AM05 run on CaSiAs2 (space group I-42d) finished: theoretical band gap = 0.72 eV
GGA-PBEsol run on YBaTe2 (space group P4/mmm) (remark: without LO-TO splitting) finished: highest zone-center phonon frequency = 169 cm⁻¹
r2SCAN+D3(BJ)+SOC run on RhRuHf2 (space group Fm-3m) finished: formation energy = -0.86 eV per atom
PBEsol+DMFT run on FeInLa2O6 (space group R-3) (remark: not the ground state) finished: largest lasting moment of a d shell in the paramagnet = 4.688 μB, largest instantaneous moment of a d shell = 4.717 μB
rVV10 run on NbOFBr2 (space group C2) finished: formation energy = -2.13 eV per atom
GGA-PBEsol run on orthorhombic AgCNS (space group Pnnm), -3% biaxial strain in the (001) plane (remark: without LO-TO splitting) finished: highest zone-center phonon frequency = 2141 cm⁻¹ [experimental value: unstrained AgCNS (C2/c): highest zone-centre phonon 2150 cm⁻¹ (powder, Raman)]
optB88-vdW run on WMoS4 (space group P-6m2), +4.5% biaxial strain in the (0001) plane (remark: doubtful: the gap is so narrow that the bands may be crossed or inverted) finished: theoretical band gap = 0.08 eV [experimental value: unstrained WMoS4 (alloy, P63/mmc): band gap 1.4 eV (photoluminescence at ambient conditions)]
DFT-LDA run on Al4Ga2PdY (space group P4/mmm) finished: volume = 17.5 Å³ per atom